Calculated properties

ordered Cd$_{0.5}$Hg$_{0.25}$Zn$_{0.25}$Te (space group R3m) was studied in Stillinger-Weber (force field) (remark: without LO-TO splitting), where its highest Γ-point phonon frequency equals 262 cm⁻¹. MgSiAsP (space group I2$_{1}$2$_{1}$2$_{1}$) was studied in PBEsol, where its v$_{t}$ (polycrystal) equals 3.130 km/s and its θ$_{D}$ from the mean sound velocity equals 372.4 K. Within LDA, ordered W$_{0.75}$Mo$_{0.25}$S$_{0.5}$Se$_{1.5}$ (space group Pmm2) is found to have a mean atomic volume of 19.0 Å³/atom. CsTaAs$_{2}$ (space group I$\bar{4}$2d) was studied in PBEsol, where its formation energy equals -0.16 eV atom⁻¹. ordered In$_{0.5}$Ga$_{0.5}$N (space group P3m1) (-3% uniaxial strain along [0001], other dimensions held) was studied in GW (G₀W₀@PBEsol), where its calculated band gap equals 1.34 eV. When In0.5Ga0.5N (alloy, wurtzite, P63mc) is measured, the band gap is 1.75 eV (film, 295 K, optical absorption). CdGeBr$_{6}$ (space group R$\bar{3}$) (on the lattice of CdSiBr6) was studied in r2SCAN (remark: doubtful), where its static relative permittivity equals 16.1. zinc-blende BeO was studied in LDA, where its max. Γ phonon freq. (computed cell) equals 934.5 cm⁻¹. Within r2SCAN, cubic ZrO2 (space group Fm-3m) (remark: without LO-TO splitting) is found to have a highest Γ-point phonon frequency of 574 cm⁻¹. Measurements on ZrO2 (monoclinic, P21/c) find a highest zone-centre phonon of 753 cm⁻¹ (powder, Raman spectroscopy). Within PET-OMAD-S (machine-learned potential), ordered Hg$_{0.125}$Zn$_{0.875}$S$_{0.75}$Se$_{0.25}$ (space group P3m1) is found to have a lowest q = 0 optical phonon frequency ν$_{opt}$ (minus sign if imaginary) of 23.22 cm⁻¹, a κ$_{l}$,avg (300 K) of 4.585 W/(m·K), a lattice thermal conductivity perpendicular to the c axis at room temperature of 5.803 W/(m·K), a c-axis κ$_{lat}$ at room temperature of 2.150 W/(m·K) and a mean phonon thermal conductivity κ$_{ph}$ at room temperature, excluding phonon-isotope scattering of 4.780 W/(m·K). Within TASK, ordered In$_{0.5}$Ga$_{0.5}$SeI (space group Cm) (+1.5% biaxial strain in the (010) plane, other dimensions held) is found to have a calculated lowest direct bandgap of 2.113 eV. Within PBEsol, CaY$_{2}$InN (space group P4/mmm) is found to have a near-Fermi-level density of states (DOS, window half-width ≈ 0.2 eV) of 0.232 states/eV per atom, a Hill-averaged shear modulus G$_{H}$ of 63.93 GPa, a Hill-averaged Young's modulus of 151.9 GPa, an elastic stiffness constant C$_{11}$ of 170.2 GPa, an elastic stiffness constant C$_{12}$ of 50.48 GPa and an elastic stiffness constant C$_{13}$ of 37.18 GPa. Within SevenNet-l3i5+D3(BJ) (machine-learned potential), F (space group Fmmm) (at 1 GPa) (remark: doubtful: it relaxed to a cell whose proportions differ from the given one's by over 8%; without LO-TO splitting) is found to have a highest Γ-point phonon frequency of 740 cm⁻¹.